{"formula": "Ta4Cr2C3", "sg": "P3m1", "case": "Hf substituting for Ta (site 4 of 4), 1 in 16", "xc": "r2SCAN+SOC", "density of states within about 0.4 eV of the Fermi energy [states/eV per atom]": 0.419}
{"formula": "ScBiTe3", "sg": "R3m", "case": "sheet, 2 layers", "xc": "HSE06+D3", "cleaving energy [J/m^2]": 0.40}
{"formula": "Au2 Ga1 La2", "sg": "No. 127", "xc": "GGA-PBEsol", "enthalpy of formation [eV atom⁻¹]": -0.72}
{"formula": "rock-salt lanthanum monoarsenide", "expt.": "volume = 28.72 Å³/atom (diffraction)", "xc": "r²SCAN", "cell volume per atom [Å³ per atom]": 29.8}
{"formula": "Mn1 V3", "sg": "No. 225", "case": "(110) surface plane, film thickness 4.1 Å", "xc": "MACE-MPA-0 (machine-learned potential)", "surface energy [J/m^2]": 2.44}
{"formula": "Bi2 S2 Te1", "sg": "No. 160", "case": "2D slab, number of layers: 1", "xc": "r2SCAN+D3(BJ)", "remark": "doubtful", "ionization energy [eV]": 6.53}
{"formula": "Sc2Zr2BiAs", "sg": "I4mm", "case": "neutral Sc vacancy (9-fold site), 30-atom cell", "xc": "LDA", "density of states within about 0.4 eV of the Fermi energy [states/eV per atom]": 0.852}
{"formula": "Ba2GeO4", "sg": "I4/mmm", "case": "(001) surface, 12.9 Å film", "xc": "WC", "ionization energy [eV]": 2.61}